First-principles data

Calculations on hexagonal uranium(V,VI) oxide with r2SCAN+rVV10 yield a volume of 15.0 A^3/atom. Measurements on U3O8 (C222) find a volume of 15.08 Å³/atom (diffraction). Calculations on LaHg2 (P6/mmm) with r²SCAN yield a volume of 26.5 A^3/atom. Measurements on it find a volume of 25.83 Å³/atom (diffraction). With r2SCAN+rVV10, we obtain for CaLa2Te4 (I-42d) a volume of 32.0 A^3/atom. Calculations on ThGeOTe2 (P4/nmm) with r2SCAN+rVV10 yield a volume of 24.5 A^3/atom.